{"compound": "MgZn5S3Se3", "space_group": "P3m1", "method": "evGW0@PBEsol", "computed bandgap [eV]": 2.97}
{"compound": "ordered Mg0.25Hg0.75S", "space_group": "P-4m2", "method": "PBE0", "computed bandgap [eV]": 1.83}
{"compound": "MnFe5", "space_group": "P2/m", "method": "HSE", "computed bandgap [eV]": 0.00}
{"compound": "ThOHBr", "space_group": "R-3m", "system": "on the lattice of ThOHCl", "method": "RS-DDH", "computed bandgap [eV]": 4.77}
{"compound": "TaSe2 (tantalum diselenide)", "space_group": "R-3m", "system": "-1.5% uniaxial strain along [11-20]", "lab value": "unstrained TaSe2 (P63/mmc): band gap = 0 eV (a metal, no gap)", "method": "rSCAN", "computed bandgap [eV]": 0.00}
{"compound": "YAP (yttrium orthoaluminate)", "method": "HSE", "computed bandgap [eV]": 7.37}
{"compound": "LiSiNO", "space_group": "R3m", "method": "HSE", "computed bandgap [eV]": 5.75}
{"compound": "Li7TaO6", "space_group": "R3", "system": "-0.75% biaxial strain in the (11-20) plane", "method": "SCAN+rVV10", "computed bandgap [eV]": 4.94}
{"compound": "YRu2GeSi", "space_group": "I4mm", "system": "+3% biaxial strain in the (001) plane, other dimensions held", "method": "optB86b-vdW", "computed bandgap [eV]": 0.00}
{"compound": "SiGe", "space_group": "P63mc", "system": "+0.5% biaxial strain in the (10-10) plane", "lab value": "Si0.5Ge0.5 (alloy, amorphous): optical gap = 1.43 eV (film, hydrogenated a-Si,Ge:H, about 50 at.% Ge, magnetron sputtered, Tauc plot)", "method": "DFT-LDA", "computed bandgap [eV]": 0.41}
{"compound": "Li2CaO2", "space_group": "P-3m1", "method": "HSE", "computed bandgap [eV]": 6.30}
{"compound": "BaCu2Al", "space_group": "P63/mmc", "method": "MS0", "computed bandgap [eV]": 0.00}
{"compound": "GaVO4 (gallium vanadate)", "space_group": "F-43m", "system": "on the lattice of AlVO4", "method": "r²SCANh", "computed bandgap [eV]": 5.17}
{"compound": "NaLa2TaS5O", "space_group": "P1", "method": "r²SCAN", "computed bandgap [eV]": 1.24}
{"compound": "InS", "space_group": "P-6m2", "system": "on the lattice of InSe", "lab value": "unstrained InS (Pnnm): band gap = 1.9 eV (single crystal, 300 K, optical measurements)", "method": "r²SCAN+rVV10", "computed bandgap [eV]": 0.85}
{"compound": "defect chalcopyrite manganese gallium selenide", "lab value": "band gap = 2.67 eV (defective chalcopyrite, single crystal, 0 K, temperature-dependent optical absorption)", "method": "HSE", "computed bandgap [eV]": 2.46}